DFT-r2SCAN run on Cd3ZnSTe3 (R3m, rhombohedral) finished: calculated lowest direct band-gap energy E_dir = 0.720 eV
HSE06+D3(BJ) run on InGa5Te3Se3 (Cm, monoclinic), -0.5% biaxial strain in the (001) plane finished: calculated lowest direct band-gap energy E_dir = 1.677 eV
MVS run on α-CdP2, -1% biaxial strain in the (100) plane finished: calculated lowest direct band-gap energy E_dir = 2.149 eV [observed: unstrained CdP2 (P43212): band gap 2.02 eV (single crystal, 293 K)]
DFT-HSE06 run on Cs2AlGaC4O12 (P-1), -2% uniaxial strain along [100] finished: calculated lowest direct band-gap energy E_dir = 6.236 eV, median of the optical transition energies = 14.85 eV
r²SCAN+rVV10 run on IrTe6Br3 (R-3c, rhombohedral) finished: calculated lowest direct band-gap energy E_dir = 1.410 eV
RS-DDH run on XeC2O4F2 (C2/m), at 1.5 GPa finished: calculated lowest direct band-gap energy E_dir = 6.999 eV
DFT (LDA) run on ZrSiC2 (P3m1, trigonal), +0.75% biaxial strain in the (0001) plane finished: calculated lowest direct band-gap energy E_dir = 0.354 eV
GW (G0W0@r²SCAN) run on C4H10F4GeS2 (P21/c, monoclinic), at 4.5 GPa finished: calculated lowest direct band-gap energy E_dir = 7.554 eV
r²SCAN+rVV10 run on InBiSe2 (R3m, rhombohedral) finished: calculated lowest direct band-gap energy E_dir = 0.527 eV
DD-r²SCANH run on W7O6F30 (R-3) finished: calculated lowest direct band-gap energy E_dir = 6.402 eV
DFT-HSE06 run on Sr3CaMg4O8 (Pm, monoclinic) finished: calculated lowest direct band-gap energy E_dir = 4.698 eV
DFT-HSE06 run on Ca3ZrTi2O9 (P-3m1) finished: calculated lowest direct band-gap energy E_dir = 4.034 eV, hole effective mass (harmonic mean over directions) = 1.259 mₑ
DFT (LDA) run on SnAs4Se7 (P-3m1, trigonal), +2.4% uniaxial strain along [11-20] (remark: doubtful: the gap is so narrow that the bands may be crossed or inverted) finished: calculated lowest direct band-gap energy E_dir = 0.196 eV
DFT-HSE06 run on HMgOF (Pmn21) finished: calculated lowest direct band-gap energy E_dir = 7.010 eV
DFT-HSE06 run on Ca3In3Si2TaO14 (P321, trigonal) finished: calculated lowest direct band-gap energy E_dir = 4.740 eV, hole effective mass (harmonic mean over directions) = 4.036 mₑ
rVV10 run on CaB2Te4 (I4/m, tetragonal) finished: calculated lowest direct band-gap energy E_dir = 0.911 eV
DFT-HSE06 run on ScPbIO6 (P312, trigonal) finished: calculated lowest direct band-gap energy E_dir = 3.326 eV, median of the optical transition energies = 9.159 eV
B3PW91 run on C10H8 (P21/c), at 1 GPa finished: calculated lowest direct band-gap energy E_dir = 4.312 eV [observed: C10H8 (P21/c) at ambient pressure: band gap 5.5 eV (upper end of the quoted range of measured gaps)]
r²SCAN+D4 run on BiNS2F6 (Cmmm, orthorhombic), +2.25% shear strain between [100] and [010] finished: calculated lowest direct band-gap energy E_dir = 2.377 eV
r²SCAN0 run on Ta2Te8ICl (C2, monoclinic) finished: calculated lowest direct band-gap energy E_dir = 1.359 eV
DFT-PBEsol run on Rb2LiAuH6 (I4/mmm), +0.5% uniaxial strain along [100] finished: calculated lowest direct band-gap energy E_dir = 2.486 eV
DFT-HSE06 run on Ge2BiSbS6 (Cm, monoclinic) finished: calculated lowest direct band-gap energy E_dir = 1.193 eV
rVV10 run on NO2 (P-1), at 4.5 GPa finished: calculated lowest direct band-gap energy E_dir = 1.930 eV
HSE06+D3 run on AlGaS2Se (Cmc21, orthorhombic), +0.8% biaxial strain in the (010) plane finished: calculated lowest direct band-gap energy E_dir = 3.377 eV, hole effective mass (harmonic mean over directions) = 0.879 mₑ, E(ε) − E(0) = 1.231 meV atom⁻¹, mean in-plane normal stress in the tension-positive convention = 1.351 GPa